Simulation summary

Mg3VCo4 in R-3m was studied in SevenNet-0 (machine-learned potential), where its formation energy per atom equals 0.07 eV/atom. Within HSE06, ZrIrAs in P4/nmm is found to have a theoretical bandgap of 0.00 eV. Within PBEsol, Ag2AuSb4 in C2/m is found to have a density ρ of 8.834 g cm⁻³, a mean nearest-neighbour distance of 2.814 Å, a unit-cell edge length a of 7.833 Å, a b of 4.565 Å, a lattice constant c of 9.786 Å and an angle between the a and c axes of the conventional cell of 104.8 deg. Within HSE06+D3, C4H12I4N2 in P-1 (at 3 GPa) is found to have a distance from carbon to the furthest atom in its first coordination sphere of 1.090 Å and a volumetric strain of -16.13 %. Within r2SCAN, PtPd2NiGe4 in Pm (under uniaxial strain of +4.5% in the [001] direction) is found to have a DOS within ~0.2 eV of E_F of 0.325 states/eV per atom, an energy relative to the unstrained structure of 11.42 meV/atom and a uniaxial tensile stress (negative in compression) of 5.122 GPa. VTe2 in P63mc (at 2 GPa) was studied in r2SCAN+rVV10 (remark: doubtful), where its atomic volume equals 25.0 Å3/atom. Experimentally, VTe2 (C2/m) at ambient pressure has a volume of 24.47 Å³/atom (diffraction). Within PBEsol, Co2CuAl in P4/mmm (cell parameters taken from Ru2CuAl) is found to have a mean nearest-neighbour distance of 2.550 Å and a mean bond length between the Co site and its 8 nearest neighbours of 2.550 Å. Within PET-OMAD-S (machine-learned potential), In2Se3S2 in Cm is found to have an atomic volume of 25.1 Å3/atom. SrNiPb3 in I4mm (cell parameters taken from SrNiGe3) was studied in WC, where its DOS within ~0.2 eV of E_F equals 0.236 states/eV per atom. Within PBEsol, NaO in P63/mmc (remark: without LO-TO splitting) is found to have a top zone-centre optical mode of 788 cm-1. Measurements on NaO (P-62m) find a highest zone-centre phonon of 794 cm⁻¹ (powder, Raman). PbGe2Cl6 in C2/m was studied in HSE06, where its theoretical bandgap equals 3.65 eV. Within PBEsol, TiWMn4 in P-3m1 is found to have an elastic stiffness c33 of 441.7 GPa, an elastic stiffness c44 of 92.19 GPa, a Poisson's ratio from the Hill-averaged bulk and shear moduli of 0.344, a longitudinal sound speed in the polycrystalline material of 6.297 km s⁻¹, a polycrystalline shear wave velocity of 3.068 km s⁻¹ and a Debye temperature from elastic constants of 447.2 K. Ba2GaAgO4 in P4/mmm (cell parameters taken from Ba2ScAgO4) was studied in HSE06, where its theoretical E_g^dir equals 2.533 eV, its VRH shear modulus G equals 31.51 GPa, its VRH Young's modulus equals 80.75 GPa, its elastic stiffness c11 equals 94.82 GPa, its elastic stiffness c12 equals 35.32 GPa and its elastic stiffness c13 equals 44.30 GPa. Within rMS-RPBEl, LiVC2O6 in R-3 (remark: doubtful: it includes the strain energy of another functional's geometry) is found to have a formation energy per atom of -1.65 eV/atom. Within MACE-MPA-0 (machine-learned potential), Cr5Ru3 in Cmmm is found to have a K_0 of 182 GPa. Within MACE-MPA-0 (machine-learned potential), LaY2Al3O9 in Cm is found to have an atomic volume of 12.6 Å3/atom.